Simulation summary

PET-OMat-S (machine-learned potential) gives MoCdF6 in R-3 (remark: doubtful: it relaxed to a cell whose proportions differ from the given one's by over 8%) an atomic volume of 16.9 A^3/atom.

optPBE-vdW predicts that Ca2Au5Al2 in P4/mmm has an atomic volume of 21.0 A^3/atom.

r2SCAN+D3(BJ) predicts that ZrClI3 in P6_3mc (remark: doubtful: two programs disagree under rev-vdW-DF2) has an atomic volume of 44.6 A^3/atom.

rev-vdW-DF2 predicts that WO2 in R3m has an atomic volume of 11.6 A^3/atom. Experiment gives WO2 (P21/c) a volume of 11.09 Å³/atom (diffraction).

PET-OMAD-S (machine-learned potential) predicts that Pb5Au2 in R-3m (at 1 gigapascals) has an atomic volume of 28.0 A^3/atom.

optB86b-vdW predicts that Al4PtRu2 in R-3m has an atomic volume of 14.9 A^3/atom.

MACE-MPA-0 (machine-learned potential) predicts that In3Cd2ZnTi in C2/m has an atomic volume of 22.4 A^3/atom.

optB88-vdW gives Na2Y2SbCl5 in I4/mmm (at 1 GPa) an atomic volume of 27.8 A^3/atom.

r2SCAN+rVV10 predicts that VNbSSe3 in P3m1 (remark: doubtful) has an atomic volume of 20.7 A^3/atom.

DFT (PBEsol) gives Ga2ZnCu in Cmcm ((010) in-plane biaxial strain of -3%) an atomic volume of 14.7 A^3/atom.

DFT-LDA gives TaP in Cmcm an atomic volume of 14.6 A^3/atom.

DFT (PBEsol) gives BiZrCa2O6 in P2_1/c an atomic volume of 13.5 A^3/atom.

r2SCAN meta-GGA gives Rh2CdSe4 in C2/m an atomic volume of 21.6 A^3/atom.

HSE06 hybrid DFT gives AgTa5 in C2/m an atomic volume of 18.0 A^3/atom.

SOGGA11 gives NbHf3CN2 in Imm2 (uniaxially strained by +0.5% along [001]) an atomic volume of 13.3 A^3/atom.

r2SCAN meta-GGA gives AlAg4Sc5 in P4/mmm ((100) in-plane biaxial strain of +1.5%) an atomic volume of 20.0 A^3/atom.

MACE-MPA-0 (machine-learned potential) predicts that Pb2SO in Pmma has an atomic volume of 22.3 A^3/atom.

PET-OMat-S (machine-learned potential) gives VHfCN in R3m an atomic volume of 10.6 A^3/atom.

HSE06 hybrid DFT gives Mg3ZnHf4Co6 in Pm an atomic volume of 15.6 A^3/atom.

N12 gives PdZr6Se2 in P-62m an atomic volume of 19.5 A^3/atom.

DFT (PBEsol) predicts that Be2Sn3Se3Te2 in R3m (at 4 gigapascals) has an atomic volume of 22.0 A^3/atom.

GFN1-xTB (tight binding) gives SiC in P3m1 ((11-20) in-plane biaxial strain of +1%) an atomic volume of 11.5 A^3/atom. Measurements on unstrained SiC (R3m) find a volume of 10.35 Å³/atom (diffraction).

EAM (force field) predicts that Pd8Al in I4/mmm (at 6 GPa) has an atomic volume of 14.4 A^3/atom.

DFT (PBEsol) gives Ca4SbBr5 in C2/m (uniaxially strained by -1.5% along [010]) an atomic volume of 32.2 A^3/atom.

GFN1-xTB (tight binding) gives Bi8TeSe3S2 in Pm an atomic volume of 27.2 A^3/atom.

optB88-vdW gives SeO2 in P4_2/mnm an atomic volume of 12.9 A^3/atom. When SeO2 (P42/mbc) is measured, the volume is 14.58 Å³/atom (139 K, diffraction).

DFT (PBEsol) predicts that AuGe4P2 in C2/m has an atomic volume of 19.4 A^3/atom.

DFT (PBEsol) gives NiAs-type SnIr (at 6 gigapascals) an atomic volume of 18.5 A^3/atom. Experiment gives SnIr (P63/mmc) at ambient pressure a volume of 19.05 Å³/atom (diffraction).

DFT (PBEsol) predicts that Pd5Rh3 in I-4m2 has an atomic volume of 14.2 A^3/atom.

DFT (PBEsol) predicts that Ga2AuPdZr2 in P3m1 (P3m1 ordered phase, 50% dissimilar pairs) has an atomic volume of 17.2 A^3/atom.

OFR2 predicts that LuPt5As in P4/mmm has an atomic volume of 16.5 A^3/atom.

r2SCAN meta-GGA predicts that Ru3UB2 in P6/mmm has an atomic volume of 12.9 A^3/atom. When it is measured, the volume is 12.81 Å³/atom (diffraction).